Computed values

compound, space group, case, method, volume [Å³/atom], lab value
ZrTi5N6, P4/mmm, -, r²SCAN+SOC, 10.0, -
AlTi2N, "R-3m, No. 166", -, SevenNet-0 (machine-learned potential), 13.3, -
CsRbS, P63/mmc, -, PBEsol, 33.9, -
SnGe4C, "I-4m2, No. 119", -0.75% (001) biaxial strain, PET-OMAD-S (machine-learned potential), 20.2, -
GaAgP2S6, "C2, No. 5", -, r²SCAN+D3(BJ), 20.4, -
ordered Al0.5Ga0.5SbO4, "P2, No. 3", -, PBEsol, 10.4, -
ordered PtSe1.5Te0.5, "P3m1, No. 156", -, optPBE-vdW, 23.0, -
ZnBa2Te2F2, "P-4m2, No. 115", -, PBEsol+D3, 25.7, -
WZr3, "Immm, No. 71", -, SevenNet-0 (machine-learned potential), 21.2, -
ThRb2Cl4IBr, "Cm, No. 8", -, PET-OMat-S (machine-learned potential), 39.2, -
Mo3NbW, "R3m, No. 160", -, vdW-DF-cx, 15.9, -
2H-indium arsenide, -, uniaxially strained by +0.8% along [0001], GFN1-xTB (tight binding), 28.2, unstrained InAs (F-43m): volume 27.79 Å³/atom (diffraction)
ScAlN2, Cmmm, -, PET-OMAD-S (machine-learned potential), 9.9, -
CuAu-type IrNb, -, +1.6% (110) biaxial strain, N12, 15.8, unstrained IrNb (P4/mmm): volume 15.65 Å³/atom (diffraction)
ordered Cs0.5Rb0.5HSe, "P1, No. 1", -, TM, 30.0, -
TlRhTiMg, "F-43m, No. 216", -, r²SCAN, 17.0, -
Sn2GeSi5, P3m1, -, r²SCAN, 23.9, -
MgHgZnCdTe4, Cm, -, SevenNet-l3i5 (machine-learned potential), 34.4, -
W5Y, "P2/m, No. 10", -, GAM, 17.2, -
Rh2O3(II)-type indium oxide, -, +1.5% (001) biaxial strain, PBEsol, 12.5, unstrained In2O3 (R-3c): volume 12.61 Å³/atom (diffraction)
Ba2OS, "R-3m, No. 166", -, MS1, 26.9, -
GeSi3, P3m1, at 8 GPa, PET-MAD-S 1.6 (machine-learned potential), 19.2, -
CuCa2O2Cl, "R-3m, No. 166", -, r²SCAN, 18.2, -
Ga3Al2P3Sb2, Imm2, -, PET-OMat-S (machine-learned potential), 24.1, -
Au3Ag2Sn, R32, -, HSE06, 18.4, -
tetragonal perovskite NbSrO3, "I4/mcm, No. 140", -, r²SCAN, 13.1, NbSrO3 (Pnma): volume 13.07 Å³/atom (diffraction)
ScBaSb, "P4/nmm, No. 129", -, SOGGA, 31.4, -
ordered In0.5Ga0.5S0.5Te0.5, "P1, No. 1", -, HSE06+D3, 29.0, -
ordered Ti0.25Hf0.75S0.25Se1.75, "P3m1, No. 156", -, vdW-DF-cx, 23.5, -
CdZn2S2Se, R3m, -, BEEF-vdW, 23.6, -
AuPd, "Pmma, No. 51", -, LDA, 15.5, -
CdZn5MgO7, "Cm, No. 8", -, r²SCAN, 12.3, -